DFT results

We ran r2SCAN+rVV10 on TaAs in I41md and found that its average volume per atom is 17 Å³ per atom. We ran DFT (r2SCAN) on Li2MnTeO6 in R-3 and found that its average volume per atom is 10 Å³ per atom. When Li2MoCl6 in R-3 is calculated with r2SCAN+U+rVV10, the average volume per atom is 21 Å³ per atom. We ran DFT-PBE on hexagonal Ti<sub>6</sub>Pt<sub>2</sub>B in No. 189 and found that its average volume per atom is 16 Å³ per atom. When AgPS3 in C2/m is calculated with r2SCAN+D4, the average volume per atom is 21 Å³ per atom. Measurements on AgPS3 (C2/m) find a volume of 21.13 Å³/atom (diffraction). We ran r2SCAN+rVV10 on orthorhombic Li<sub>2</sub>SiTeO<sub>6</sub> in No. 34 and found that its average volume per atom is 9 Å³ per atom. When monoclinic Ba<sub>2</sub>Cr(BO<sub>3</sub>)<sub>2</sub> in No. 12 is calculated with r2SCAN+U, the average volume per atom is 14 Å³ per atom. When A15 vanadium-gallium is calculated with DFT-PBEsol, the average volume per atom is 13 Å³ per atom. When TiP2O6 in P-31c is calculated with r2SCAN+rVV10, the average volume per atom is 13 Å³ per atom. We ran r2SCAN+U on orthorhombic LiFeMoO<sub>4</sub> in No. 74 and found that its average volume per atom is 11 Å³ per atom. We ran r2SCAN+rVV10 on triclinic Cs<sub>2</sub>Li<sub>2</sub>Al<sub>3</sub>Cl<sub>13</sub> in No. 1 and found that its average volume per atom is 27 Å³ per atom. We ran HSEsol on tetragonal RaCu<sub>2</sub>S<sub>2</sub> in No. 139 and found that its average volume per atom is 19 Å³ per atom. We ran r2SCAN+rVV10 on SrRu2O6 in P-31m and found that its average volume per atom is 14 Å³ per atom. We ran r2SCAN+rVV10 on tetragonal GdFe<sub>2</sub>Si<sub>2</sub> in No. 139 and found that its average volume per atom is 16 Å³ per atom. We ran r2SCAN+rVV10 on monoclinic VBr<sub>3</sub> (vanadium(III) bromide) in No. 12 and found that its average volume per atom is 27 Å³ per atom. We ran r2SCAN+U on cubic Sr<sub>2</sub>NiScO<sub>6</sub> in No. 225 and found that its average volume per atom is 12 Å³ per atom. When orthorhombic GdRe<sub>2</sub>SiC in No. 63 is calculated with DFT (r2SCAN), the average volume per atom is 16 Å³ per atom. When monoclinic SrMg<sub>2</sub>Al<sub>2</sub>N<sub>4</sub> in No. 8 is calculated with DFT (r2SCAN), the average volume per atom is 12 Å³ per atom. We ran DFT (r2SCAN) on orthorhombic TaFeP in No. 62 and found that its average volume per atom is 12 Å³ per atom. We ran r2SCAN+U on monoclinic CdCrF<sub>4</sub> in No. 14 and found that its average volume per atom is 14 Å³ per atom. When Fe4BeSi4 in I4mm is calculated with DFT (r2SCAN), the average volume per atom is 10 Å³ per atom. We ran DFT (r2SCAN) on ZrOS in P213 and found that its average volume per atom is 16 Å³ per atom. In experiments on it, the volume is 15.40 Å³/atom (diffraction). When CdAs2Te2 in C2221 is calculated with DFT (r2SCAN), the average volume per atom is 34 Å³ per atom. When tetragonal Na<sub>2</sub>TiN<sub>2</sub> in No. 129 is calculated with hybrid DFT (HSE06), the average volume per atom is 12 Å³ per atom. We ran r2SCAN+rVV10 on rhombohedral Rb<sub>3</sub>Cr<sub>4</sub>O<sub>12</sub> in No. 146 and found that its average volume per atom is 16 Å³ per atom. We ran DFT (r2SCAN) on cubic Rh<sub>4</sub>Be<sub>3</sub>Si in No. 229 and found that its average volume per atom is 11 Å³ per atom. We ran DFT (r2SCAN) on orthorhombic Cs<sub>2</sub>KOsO<sub>6</sub> in No. 42 and found that its average volume per atom is 19 Å³ per atom. We ran DFT-PBE on triclinic Zr<sub>2</sub>WO<sub>7</sub> in No. 2 and found that its average volume per atom is 13 Å³ per atom. When hexagonal GeSb2Te4 in R-3m is calculated with r2SCAN+rVV10, the average volume per atom is 31 Å³ per atom. We ran DFT (r2SCAN) on orthorhombic MnFe<sub>2</sub>Co<sub>3</sub> in No. 65 and found that its average volume per atom is 12 Å³ per atom. When hexagonal Na<sub>2</sub>PdP in No. 194 is calculated with DFT (r2SCAN), the average volume per atom is 20 Å³ per atom. When orthorhombic Sr<sub>2</sub>C<sub>6</sub>(CO<sub>3</sub>)Cl<sub>2</sub> in No. 38 is calculated with r2SCAN+rVV10, the average volume per atom is 16 Å³ per atom.